DFT results

1. Lu5In3 in P63/mcm: r2SCAN+D4 volume 26.6 Å³ per atom
2. Tb3Fe5O12 in Ia-3d: PBE+D3 volume 11.8 Å³ per atom [observed: volume 12.02 Å³/atom (diffraction)]
3. xenotime yttrium phosphate: r2SCAN volume 12.0 Å³ per atom [observed: volume 11.90 Å³/atom (diffraction)]
4. rock salt silver fluoride in Fm-3m: MACE-MPA-0 (a learned potential that was trained on PBE), at its own relaxed structure and not DFT's volume 16.0 Å³ per atom [observed: volume 14.89 Å³/atom (diffraction)]